α-MoSi2 (I4/mmm) by vdW-DF-cx -> cell length a 3.203 Å, length of lattice vector c 7.847 Å [observed: a = 3.211, c = 7.825 Å (C11b)]
K₃Cu₃Th₂S₇ (Cmcm) by B3LYP -> cell length a 4.144 Å, b 14.544 Å, length of lattice vector c 25.152 Å
Ti₅Ge₃ (P6₃/mcm) by HSE06 -> cell length a 7.524 Å, length of lattice vector c 5.185 Å [observed: a = 7.552, c = 5.234 Å (Mn5Si3 type (D8_8), X-ray diffraction)]
Na3Li(SO4)2·6H2O (R3c) by r2SCAN+D4 -> cell length a 8.333 Å, length of lattice vector c 29.886 Å [observed: a = 8.44, c = 30.19 Å]
Bi₂ZnB₂O₇ (Pba2) by r2SCAN+D4 -> cell length a 10.798 Å, b 10.954 Å, length of lattice vector c 4.896 Å [observed: a = 10.823, b = 11.016, c = 4.884 Å (293 K, diffraction, on the paper's own axes)]
Zn₂MoO₄(SeO₃) (P2₁) by optB88-vdW -> cell length a 5.175 Å, b 8.361 Å, length of lattice vector c 7.279 Å, crystallographic angle β 99.03 °
EuPd₂Si₂ (I4/mmm) by HSE06+D3 -> cell length a 4.186 Å, length of lattice vector c 9.756 Å [observed: a = 4.242, c = 9.88 Å (295 K, synchrotron powder X-ray diffraction)]
hexagonal close-packed Ti by LAK -> cell length a 2.975 Å, length of lattice vector c 4.710 Å [observed: a = 2.95, c = 4.69 Å (hcp, 293 K, derived from rounded cell volume and c/a)]
Nb₅Ga₃ (I4/mcm) by MS2 -> cell length a 10.272 Å, length of lattice vector c 5.033 Å [observed: a = 10.306, c = 5.07 Å (W5Si3 type)]
RhAs₃ (Im-3) by revTPSS -> cell length a 8.472 Å [observed: a = 8.443 Å]
perovskite PrScO₃ by PBE -> cell length a 5.848 Å, b 8.112 Å, length of lattice vector c 5.644 Å [observed: a = 5.78, b = 8.025, c = 5.608 Å (diffraction, on the paper's own axes)]
rock-salt RbCl by vdW-DF2 -> cell length a 6.675 Å [observed: a = 6.53 Å (NaCl type)]
perovskite KNiF₃ by r2SCAN0 -> cell length a 3.984 Å [observed: a = 4.01 Å (perovskite)]
CsGeB3O7 (Pna21) by BEEF-vdW -> cell length a 9.729 Å, b 10.187 Å, length of lattice vector c 7.103 Å [observed: a = 9.542, b = 9.823, c = 7.009 Å (293 K, diffraction, on the paper's own axes)]
RuB2-type OsB₂ by rev-vdW-DF2 -> cell length a 2.878 Å, b 4.691 Å, length of lattice vector c 4.087 Å [observed: a = 2.872, b = 4.684, c = 4.076 Å (diffraction, on the paper's own axes)]
C15 ScIr2 (Fd-3m) by r2SCAN+D3 -> cell length a 7.330 Å [observed: a = 7.346 Å (C15 Cu2Mg type)]
Ag5SbS4 (Cmc21) by LDA (remark: it relaxed far from the starting structure) -> cell length a 7.562 Å, b 12.241 Å, length of lattice vector c 8.187 Å [observed: a = 7.833, b = 12.458, c = 8.527 Å (diffraction, on the paper's own axes)]
Bi2Ga4O9 (Pbam) by optB86b-vdW -> cell length a 7.947 Å, b 8.384 Å, length of lattice vector c 5.954 Å [observed: a = 7.934, b = 8.301, c = 5.903 Å (diffraction, on the paper's own axes)]
Li₂WO₄-I by BEEF-vdW -> cell length a 14.594 Å, length of lattice vector c 9.743 Å [observed: a = 14.361 Å (trigonal, 300 K, powder XRD)]
AuCu3-type YPd₃ by BEEF-vdW -> cell length a 4.162 Å [observed: a = 4.061 Å (diffraction)]
bixbyite In2O3 (Ia-3) by rev-vdW-DF2 -> cell length a 10.222 Å [observed: a = 10.117 Å (C-rare earth, 298 K)]
Cs2MgGe3Se8 (P212121) by r2SCAN+D4 -> cell length a 7.707 Å, b 12.834 Å, length of lattice vector c 17.840 Å [observed: a = 7.663, b = 12.724, c = 17.772 Å (293 K, diffraction, on the paper's own axes)]
NaCeP₂Se₆ (P2₁/c) by AM05 -> cell length a 12.336 Å, b 7.732 Å, length of lattice vector c 11.625 Å, crystallographic angle β 112.72 °
roquesite (CuInS₂) by revTPSS -> cell length a 5.526 Å, length of lattice vector c 11.164 Å [observed: a = 5.528, c = 11.08 Å (chalcopyrite, 298 K)]